When a free-standing 2D crystal of GeSc2S4 is calculated with DFT-LDA, the calculated band gap is 0.00 eV.

When AgCuCl2 in P3m1 is calculated with PET-OMat-S (machine-learned potential) (remark: without LO-TO splitting), the highest Γ-point phonon frequency is 245 1/cm.

When AlSn2N in P63/mmc (on the lattice of InSn2N) is calculated with GGA-PBE, the average nearest-neighbour interatomic distance is 2.671 Å and the avg. NN distance at the Al site (12 neighbors) is 3.428 Å.

We ran MACE-MPA-0 (machine-learned potential) on a free-standing 2D crystal of MoReSe4 and found that its heat of formation is -0.49 eV per atom.

When hexagonal SiO2 in P6_322 (-1.2% (0001) biaxial strain) is calculated with HSE06@PBE, the calculated band gap is 7.28 eV. Experiment gives unstrained SiO2 (phase not stated) a band gap of 9.0 eV (indirect).

When InGaPAs in P-4m2 (-3.6% biaxial strain in the (110) plane) is calculated with HSE06@PBE, the calculated band gap is 0.98 eV.

We ran r²SCAN on MnFeCo in I4mm and found that its density of states within about 0.2 eV of the Fermi energy is 0.737 states/eV per atom, its ⟨vF⟩ is 3.619 10⁵ m/s, its degree of spin polarisation around EF is -40.79 % and its maximum site-projected spin moment is 3.072 μ_B.

When fluorite-type CoSi2 in Fm-3m (-2% biaxial strain in the (001) plane) is calculated with GFN1-xTB (tight binding) (remark: without LO-TO splitting), the highest Γ-point phonon frequency is 353 1/cm.

We ran revPBE on hexagonal MnTe in P6_3/mmc (pressure: 6 GPa) (remark: doubtful) and found that its density of states within about 0.2 eV of the Fermi energy is 0.532 states/eV per atom.

When GaAlO3 in R3c (-3% uniaxial strain along [0001]) is calculated with HSE06@PBE, the calculated band gap is 5.34 eV. Measurements on GaAlO3 (alloy, R-3c) find a band gap of 6.45 eV (film, XPS energy-loss onset).

We ran DFT-LDA on cubic In4AsN3 in P-43m (+2.25% axial strain in the [111] direction) and found that its E_strain is 3.839 meV/atom and its σ_uniaxial (tensile > 0) is 3.153 GPa.

When WMoGeSi3 in P4mm (+2.4% biaxial strain in the (001) plane) is calculated with LAK, the calculated band gap is 0.00 eV.

We ran r2SCAN+rVV10 on tetragonal CaAl2HfO6 in P4/mmm (cell parameters taken from SrAl2HfO6) (remark: doubtful) and found that its reciprocal of the direction-averaged inverse hole effective mass is 0.841 mₑ.

When tetragonal Sr2TaSnO6 in P4/mmm (pressure: 3 GPa) is calculated with LAK (remark: doubtful), the density of states within about 0.2 eV of the Fermi energy is 0.146 states/eV per atom.

When tetragonal MnFeNi6 in P4/mmm (-0.8% (001) biaxial strain) is calculated with GGA-PBE, the lattice parameter along the a axis is 4.988 Å, the c-axis length is 3.591 Å, the ρ is 8.604 g cm⁻³, the average nearest-neighbour interatomic distance is 2.482 Å, the shortest Fe–X distance (X in the first shell) is 2.494 Å and the maximum first-shell bond length around iron is 2.505 Å.

We ran GGA-PBE on tetragonal ScCuMn2S4 in P4/mmm and found that its heat of formation is -0.53 eV per atom.

We ran BLYP on monoclinic Pb3SnTi2O9 in Cm (+0.5% axial strain in the [010] direction) (remark: doubtful: the cell may not be fully relaxed) and found that its electron band mass is 1.25 mₑ.

When orthorhombic AuCuAl4 in Cccm is calculated with MACE-MPA-0 (machine-learned potential), the Hill-averaged shear modulus GH is 30.74 GPa, the polycrystalline Young's modulus (Hill) is 84.34 GPa, the νH is 0.372, the longitudinal sound velocity vl (polycrystalline) is 4.909 km s⁻¹, the speed of sound (shear waves, polycrystal) is 2.217 km s⁻¹ and the Debye temperature derived from elastic moduli is 293.5 K.

When a free-standing 2D crystal of ZrSeTe is calculated with DFT-LDA, the density of states within about 0.2 eV of the Fermi energy is 0.288 states/eV per atom.

When rhombohedral BiVAl2O6 in R3 is calculated with HSE, the maximum site-projected spin moment is 1.590 μ_B.

We ran PW91 on orthorhombic Ti2N2O in Cmc2_1 and found that its heat of formation is -2.05 eV per atom.

We ran GGA-PBE on rhombohedral V4HfCN4 in R3m and found that its density of states within about 0.2 eV of the Fermi energy is 0.665 states/eV per atom.

We ran GGA-PBEsol on hexagonal TaBaSe2 in P-6m2 and found that its frequency of the lowest Γ-point optical mode (negative values denote imaginary frequencies) is -45.50 1/cm.

When tetragonal Mg2SnSiN4 in I-4 (biaxially strained by +2% in the (001) plane, cell otherwise fixed) is calculated with GGA-PBEsol, the average nearest-neighbour interatomic distance is 1.907 Å, the shortest N–X distance (X in the first shell) is 1.781 Å and the maximum first-shell bond length around nitrogen is 1.781 Å.

We ran revTPSS on bcc Ag and found that its density of states within about 0.2 eV of the Fermi energy is 0.279 states/eV per atom and its ⟨vF⟩ is 13.75 10⁵ m/s.

We ran GW (G₀W₀@PBE) on cubic CaCl2 in Fm-3m and found that its calculated smallest direct gap is 7.916 eV. Experimentally, CaCl2 (Pnnm) has a band gap of 10.5 eV (single crystal, XPS and quantum yield).

When rock-salt HfN in Fm-3m (pressure: 4.5 GPa) is calculated with TPSS, the mean atomic volume is 11.4 Å³ per atom. As measured, HfN (Fm-3m) at ambient pressure has a volume of 11.53 Å³/atom (diffraction).

We ran PET-OMat-S (machine-learned potential) on a free-standing 2D crystal of PtSe2 and found that its frequency of the lowest Γ-point optical mode (negative values denote imaginary frequencies) is 168.8 1/cm.

We ran GGA-PBE on GdCo4B4 in P42/nmc (+1.2% uniaxial strain along [110]) and found that its average lateral strain is -0.289 %.

We ran optB88-vdW on rhombohedral ordered Sn0.75Si0.25O2 in R-3 (biaxially strained by +1% in the (0001) plane, cell otherwise fixed) and found that its electron band mass is 0.12 mₑ.

We ran MACE-MPA-0 (machine-learned potential) on tetragonal Gd2CuO4 in I4/mmm (-1.5% axial strain in the [110] direction) and found that its E_strain is 2.566 meV/atom and its σ_uniaxial (tensile > 0) is -4.219 GPa.

When orthorhombic Ga2InP2As in Imm2 (-1.6% axial strain in the [100] direction) is calculated with PET-MAD-S 1.6 (machine-learned potential), the mean atomic volume is 22.6 Å³ per atom.